First-principles data

Within DFT-HSE06, Zn2CuTe2I (P3m1) is found to have a calculated minimum direct energy gap of 2.21 eV.
Ge2As2Te5 (P-3m1) was studied in DFT-HSE06, where its calculated minimum direct energy gap equals 0.53 eV.
NaReO4 (I41/a) was studied in DFT-HSE06, where its calculated minimum direct energy gap equals 5.05 eV and its calculated band gap with SOC equals 5.00 eV.
GeO2 (P321) was studied in DFT-HSE06, where its calculated minimum direct energy gap equals 3.69 eV and its D_calc equals 6.36 g cm⁻³. In the lab, GeO2 (amorphous) shows a density of 3.629 g/cm³. In the lab, GeO2 (rutile, P42/mnm) shows a band gap of 4.68 eV (10 K, optical absorption).
Within DFT-HSE06, SnPd3O8 (P2/m) is found to have a calculated minimum direct energy gap of 2.31 eV.
Within DFT-HSE06, MgTe (F-43m) is found to have a calculated minimum direct energy gap of 3.28 eV. Experiment gives it a band gap of 3.67 eV (2 K).
Within DFT-HSE06, V2PdBaNa2O8 (P-1) is found to have a calculated minimum direct energy gap of 3.39 eV and a calculated band gap with SOC of 3.21 eV.
(As2)(S6)2(As4O6)2 (R-3m) was studied in HSE06+D3, where its calculated minimum direct energy gap equals 2.87 eV, its D_calc equals 2.57 g cm⁻³ and its energy above the lowest-energy combination of other phases equals 152 meV per atom.
LaSbS3 (P21/m) was studied in r2SCANh, where its calculated minimum direct energy gap equals 2.58 eV, its calculated band gap with SOC equals 2.49 eV, its D_calc equals 4.78 g cm⁻³ and its energy above the lowest-energy combination of other phases equals 37 meV per atom.
Within DFT-HSE06, tellurium pentoxide (Pna21) is found to have a calculated minimum direct energy gap of 3.26 eV, a D_calc of 5.50 g cm⁻³ and an energy above the lowest-energy combination of other phases of -10 meV per atom. Experiment gives Te2O5 (P21) a density of 5.69 g/cm³.
Se5S (C2) was studied in HSEsol, where its calculated minimum direct energy gap equals 2.16 eV, its D_calc equals 4.47 g cm⁻³ and its energy above the lowest-energy combination of other phases equals 19 meV per atom.
BaAu2SiSe4 (I222) was studied in DFT-HSE06, where its calculated minimum direct energy gap equals 1.55 eV.